Calculated properties

1. NaLaSe2 (space group R-3m), neutral La vacancy, 52-atom cell: r2SCAN+rVV10 net spin magnetisation per cell 3 Bohr magnetons, maximum site-projected spin moment 0.357 Bohr magnetons
2. orthorhombic Ag2Pd3 (space group Fmmm): DFT (r2SCAN) mean atomic volume 15.8 Å³/atom
3. Cr6SnSi (space group Pm-3): HISS density of states within about 0.4 eV of the Fermi energy 0.484 states/eV per atom, mixing energy relative to Cr3Si and Cr3Sn in the Pm-3n structure 10.10 meV per atom
4. Mo4S5Se2Te (space group Pm), sheet, 3 layers: vdW-DF-cx (remark: doubtful) valence band maximum below the vacuum level 4.42 eV
5. Ga5Al3TeSe7 (space group P3m1): DFT-LDA ΔEf -0.55 eV/atom
6. cubic Fe3Ge (space group Pm-3m): DFT (r2SCAN) density of states within about 0.4 eV of the Fermi energy 0.462 states/eV per atom, spin polarization near EF -3.45 %, maximum site-projected spin moment 2.728 Bohr magnetons [expt.: ordered moment 2.2 μB (for Fe, magnetization and Mossbauer spectroscopy)]
7. HfTi2Si2 (space group P4/mbm), (101) surface, 7.5 Å film: DFT (PBEsol) work function 3.81 eV
8. cubic YRhPdIn (space group F-43m): DFT (PBEsol) density of states within about 0.2 eV of the Fermi energy 0.675 states/eV per atom, avg. Fermi velocity vF 4.797 10⁵ m/s
9. cubic Nb6RhNi (space group Pm-3), neutral Nb-on-Ni antisite defect (Nb_Ni), 32 atoms per supercell: DFT (r2SCAN) average nearest-neighbor outward relaxation at the defect site 0.039 Å, max. displacement of host atoms 0.040 Å
10. (0001)-oriented rhombohedral Ni6Zn8Ga surface (space group R-3), film 9.7 angstroms in thickness: DFT (r2SCAN) average nearest-neighbour interatomic distance 2.386 Å, film thickness measured between the outermost atomic centers 8.267 Å, shortest interatomic distance 2.362 Å
11. (001)-oriented monoclinic Pd2Au5Ag2 surface (space group C2/m), film 8.1 angstroms in thickness: DFT (PBEsol) work function 4.92 eV
12. tetragonal In2Al3Sb5 (space group I-4m2), neutral In vacancy (V_In), 30-atom supercell, referenced to the pure elements: MACE-MPA-0 (machine-learned potential) defect formation enthalpy ΔHf 1.53 eV